CuAlTe2 (Pna21) / hybrid DFT (HSE06) / calculated least direct gap: 2.28 eV / calculated band gap with spin-orbit coupling: 1.92 eV [measured: CuAlTe2 (I-42d): band gap 2.06 eV, band gap 2.06 eV]
Nb4N5 (I4/m), (001) facet / RPBE / adsorption energy of N by RPBE: 0.82 eV